DFT results

| Crystal | Space group | System | Functional | Remark | Result | lab value |
|---|---|---|---|---|---|---|
| MgZn3O4 | I-42m | +0.75% biaxial strain in the (100) plane | PET-OMat-S (machine-learned potential) | - | energy relative to the unstrained structure 0.498 meV atom⁻¹; average in-plane stress (σxx + σyy)/2 (tensile > 0) 0.826 GPa | - |
| PtPdSi | F-43m, No. 216 | [001] axis strained uniaxially by -1.5% | LDA | - | N(E) within ~0.2 eV of EF 0.410 states/eV per atom; ⟨vF⟩ 6.923 10⁵ m/s; energy relative to the unstrained structure -0.359 meV atom⁻¹; applied uniaxial stress (σ > 0 for tension) -0.697 GPa | - |
| Ba2ZrSnO6 | P4/mmm, No. 123 | - | rigid-ion Morse (force field) | without LO-TO splitting | highest-frequency Γ mode without LO–TO splitting 846 cm⁻¹ | - |
| ZrGeO4 | Pmn21 | -1.5% biaxial strain in the (100) plane | rigid-ion Morse (force field) | - | volume 10.9 Å3/atom | unstrained ZrGeO4 (I41/a): volume 10.41 Å³/atom (diffraction) |
| Sr3HfTiO7 | I4mm, No. 107 | (110) biaxial strain, ε = -1% | LAK | - | theoretical lowest direct band-gap energy E_dir 2.740 eV | - |
| Hg5S3SeTe | R3m, No. 160 | (0001) biaxial strain, ε = -3% | PBE+D3 | - | volume 27.5 Å3/atom | - |
| TiTa2NbC4 | R3m | +2% biaxial strain in the (0001) plane | GGA-PBEsol | - | lattice constant a 3.184 angstrom; cell length c 30.11 angstrom; ρ 10.38 g/cm³; average nearest-neighbor distance ⟨dNN⟩ 2.218 angstrom; minimum first-shell coordination distance d_min of Nb 2.227 angstrom; longest Nb bond length in the first coordination shell 2.247 angstrom | - |
| Sb2SeTe2 | - | atomically thin sheet, +1% in-plane biaxial strain | GGA-PBE | without LO-TO splitting | highest-frequency Γ mode without LO–TO splitting 176 cm⁻¹ | - |
| In2GaSb3 | I-4m2, No. 119 | - | LDA | - | formation energy from the elements -0.10 eV atom⁻¹ | - |
| Sb2AlAs3 | P3m1, No. 156 | - | GGA-PBEsol | - | theoretical bandgap 0.00 eV | - |
| 2H-SiC | - | (10-10) biaxial strain, ε = +1.6% | GW (G0W0 from PBE) | - | theoretical lowest direct band-gap energy E_dir 4.898 eV | unstrained SiC (cubic, F-43m): smallest direct gap 6.0 eV (300 K) |
| LuNi2B2C | I4/mmm | +1.5% uniaxial strain along [110], other dimensions held | rev-vdW-DF2 | - | N(E) within ~0.2 eV of EF 0.493 states/eV per atom | - |
| As2Se3 | C2/m, No. 12 | (100) biaxial strain, ε = +3% | PBE+D3(BJ) | - | longest Se bond length in the first coordination shell 3.055 angstrom; lattice strain Δd/d0 of the (100) planes -1.678 % | - |
| Mg3CdO4 | Pm-3m, No. 221 | (110) biaxial strain, ε = +1% | HSE | - | theoretical lowest direct band-gap energy E_dir 4.565 eV | - |
| Pb2SnSeTe2 | P-3m1, No. 164 | - | PET-OMat-S (machine-learned potential) | - | B0 41 GPa | - |
| AuCu2 | P-3m1 | - | revPBE | without LO-TO splitting | highest-frequency Γ mode without LO–TO splitting 225 cm⁻¹ | - |